Calculated properties

Q: What does DFT-r2SCAN give for SnPtS4 in Imma?
A: The mean atomic volume is 22 Å3/atom.

Task: estimate the DFT-HSE06 result for Li2CdSnTeSe3 in Cm.
Answer: highest phonon frequency at q = 0 for the cell used in the calculation 336.7 cm⁻¹ and energy of mixing ΔE_mix (reference states: Li2CdSnTe4 and Li2CdSnSe4, both in space group I-42m) 6.267 meV per atom

Task: estimate the HISS result for TaRh2 in Cmcm.
Answer: DOS near EF (about ±0.2 eV) 0.386 states/eV per atom

Task: estimate the DFT-r2SCAN result for Mg2CoZnCu2 in C2/m.
Answer: formation enthalpy 0.0 eV atom⁻¹

Task: estimate the PET-OMat-S (machine-learned potential) result for BaFe2PAs in Fmm2.
Answer: highest phonon frequency at q = 0 for the cell used in the calculation 397.3 cm⁻¹

Task: estimate the r²SCAN+D4 result for Ba2SrH3O3Br3 in R3.
Answer: formation enthalpy -2.3 eV atom⁻¹

Task: estimate the DFT-r2SCAN result for KAuSe2 in P4/mbm (-2% (100) biaxial strain).
Answer: unit cell dimension c 3.620 Å, density 5.991 g/cm³, mean nearest-neighbour (NN) spacing 2.718 Å, shortest K–neighbor distance in the first coordination shell 3.425 Å, d_max from K to its first coordination shell 3.958 Å and strain along the (100) plane normal 1.781 %
Experimentally, unstrained KAuSe2 (P4/mbm) has a = 7.699, c = 3.665 Å (diffraction).

Q: What does r²SCAN+D3(BJ) give for Ba3W2O9 in R-3m (remark: doubtful: it includes the strain energy of another functional's geometry)?
A: The formation enthalpy is -3.0 eV atom⁻¹.